With HSE06, we obtain for ordered Ga0.2In0.8As0.6P0.4 (space group R3m, #160) a calculated smallest valence-to-conduction band gap at the same k-point of 0.543 eV.
With HSE06+D3(BJ), we obtain for S5SeSnZr2 (space group P3m1, #156) a calculated smallest valence-to-conduction band gap at the same k-point of 1.887 eV.
Calculations on silver aluminum sulfide (space group P63/mmc, #194) with HSE06 yield a calculated smallest valence-to-conduction band gap at the same k-point of 2.890 eV. In experiments on AgAlS2 (I-42d), the band gap is 3.13 eV (single crystal, room-temperature gap).
With rSCAN, we obtain for zinc-blende lithium iodide a calculated smallest valence-to-conduction band gap at the same k-point of 4.943 eV. Measurements on LiI (NaCl structure, Fm-3m) find a band gap of 6.1 eV.
Calculations on AlCdInSe3Te (space group P1, #1) (+3.6% uniaxial strain parallel to [100]) with HSE06 yield a calculated smallest valence-to-conduction band gap at the same k-point of 2.136 eV.
Calculations on Cl5H2In (space group P1, #1) with r2SCAN+D3(BJ)-ATM yield a calculated smallest valence-to-conduction band gap at the same k-point of 3.987 eV.
Calculations on Li2MgSiTe4 (space group I-42m, #121) (+1% uniaxial strain parallel to [100]) with r2SCAN0 yield a calculated smallest valence-to-conduction band gap at the same k-point of 3.128 eV.
Calculations on ordered Sc1.5Ga0.5YN3 (space group P-6m2, #187) with HSE06 yield a calculated smallest valence-to-conduction band gap at the same k-point of 2.371 eV.
With HSE06, we obtain for Mg2Cd3S3Te2 (space group R3m) a calculated smallest valence-to-conduction band gap at the same k-point of 1.025 eV.
Calculations on ordered Ba0.5Ca0.5AgAs (space group P-3m1, #164) ((11-20) in-plane biaxial strain of +1%) with HSE06 yield a calculated smallest valence-to-conduction band gap at the same k-point of 0.415 eV, a total energy per atom referenced to zero strain of 1.549 meV/atom and an average in-plane normal stress (+ tensile, − compressive) of 0.969 GPa.
With r2SCAN+D3(BJ), we obtain for Ca2LiOP (space group P4/mmm, #123) a calculated smallest valence-to-conduction band gap at the same k-point of 0.762 eV.
Calculations on RuTeTi (space group F-43m, #216) with B3LYP yield a calculated smallest valence-to-conduction band gap at the same k-point of 2.473 eV.
Calculations on AuInZr (space group F-43m, #216) (with the lattice vectors of TiAuIn) with MN12-SX yield a calculated smallest valence-to-conduction band gap at the same k-point of 1.164 eV.
With GW (G0W0 from r2SCAN), we obtain for ordered Hf0.2Ti0.8S2 (space group C2/m, #12) ((001) in-plane biaxial strain of -1.6%) (remark: doubtful) a calculated smallest valence-to-conduction band gap at the same k-point of 0.901 eV.
Calculations on calcium magnesium oxide (space group P4/nmm, #129) with GGA-PBEsol yield a calculated smallest valence-to-conduction band gap at the same k-point of 2.998 eV.
With r²SCAN, we obtain for ordered Ba0.5Ca0.5O (space group P4/mmm, #123) a calculated smallest valence-to-conduction band gap at the same k-point of 2.514 eV.
Calculations on AlAs2Ga2N (space group Imm2, #44) (+2.25% [100] uniaxial strain, lateral dimensions fixed) with r2SCAN+D3(BJ)-ATM (remark: doubtful: the gap is so narrow that the bands may be crossed or inverted) yield a calculated smallest valence-to-conduction band gap at the same k-point of 0.068 eV.
Calculations on ordered Sc0.5In0.25Ga0.25N (space group Amm2, #38) (-3.6% uniaxial strain parallel to [100]) with HSE06 yield a calculated smallest valence-to-conduction band gap at the same k-point of 2.971 eV.
Calculations on SnGe3Si6 (space group Imm2) (+1.5% biaxial strain in the (100) plane) with GFN1-xTB (tight binding) (remark: doubtful: the gap is so narrow that the bands may be crossed or inverted) yield a calculated smallest valence-to-conduction band gap at the same k-point of 0.050 eV.
With LDA, we obtain for Ga2Al3P5 (space group C2) (on the lattice of Ga2Al3As5) a calculated smallest valence-to-conduction band gap at the same k-point of 1.541 eV.
Calculations on MgTaVO2F8 (space group Cm) with DD-RSH-CAM yield a calculated smallest valence-to-conduction band gap at the same k-point of 7.905 eV.
Calculations on I6NaRbTe (space group P312, #149) with DD-RSH-CAM yield a calculated smallest valence-to-conduction band gap at the same k-point of 3.535 eV.
With RS-DDH, we obtain for SrMgS2O8 (space group R-3) a calculated smallest valence-to-conduction band gap at the same k-point of 10.26 eV.
With r²SCAN, we obtain for LiO4RbW (space group I-4, #82) (-3.6% uniaxial strain parallel to [001]) a calculated smallest valence-to-conduction band gap at the same k-point of 5.656 eV.